Computed values

PbGeSi (C2/m) by r2SCAN+rVV10 → cell volume per atom 26.7 Å³/atom
zinc-blende MgSe (F-43m), -1.5% biaxial strain in the (001) plane by PET-OMat-S (machine-learned potential) → cell volume per atom 26.7 Å³/atom
ordered Sr$_{0.75}$Ca$_{0.25}$F$_{2}$ (I4/mmm) by DFT-LDA → cell volume per atom 14.6 Å³/atom
Be2CdZnO4 (P3m1) by GAM → cell volume per atom 11.0 Å³/atom
3R-tungsten disulfide by rVV10 → cell volume per atom 18.6 Å³/atom; vs measured: volume 17.74 Å³/atom (diffraction)
PbBrI (P21/m), +2% biaxial strain in the (100) plane by rVV10 → cell volume per atom 40.5 Å³/atom
Bi$_{6}$CaIn$_{3}$Sr$_{2}$ (C2/m) by HSE06 hybrid DFT → cell volume per atom 30.8 Å³/atom
VPt (P4/mmm), +4.5% biaxial strain in the (100) plane by MEAM (force field) → cell volume per atom 14.7 Å³/atom; vs measured: unstrained VPt (P4/mmm): volume 14.08 Å³/atom (diffraction)
ordered InP$_{0.25}$As$_{0.75}$ (Pm) by PET-OMAD-S (machine-learned potential) → cell volume per atom 27.5 Å³/atom
LuCuSi (P63mc), +3% biaxial strain in the (0001) plane by r2SCAN meta-GGA → cell volume per atom 17.5 Å³/atom; vs measured: unstrained LuCuSi (P63/mmc): volume 17.33 Å³/atom (diffraction)
Cs2H2STe (Pm) by r2SCAN meta-GGA → cell volume per atom 36.4 Å³/atom
calcium metavanadate (CaV$_{2}$O$_{6}$) (C2/m) by MACE-MPA-0 (machine-learned potential) (remark: doubtful: it relaxed to a cell whose proportions differ from the given one's by over 8%) → cell volume per atom 16.2 Å³/atom
Al$_{2}$As$_{2}$Cs$_{2}$S (C2/m) by HSE06 hybrid DFT → cell volume per atom 29.8 Å³/atom
CGe$_{2}$Sn (R3m), (0001)-plane biaxial strain: -1% by DFT (PBEsol) → cell volume per atom 18.9 Å³/atom
BaO$_{8}$SnV$_{2}$ (P$\bar{3}$m1) by DFT (PBEsol) → cell volume per atom 16.2 Å³/atom
ordered In$_{0.125}$Al$_{0.875}$As$_{0.625}$P$_{0.375}$ (R3m) by PBE0+SOC → cell volume per atom 22.6 Å³/atom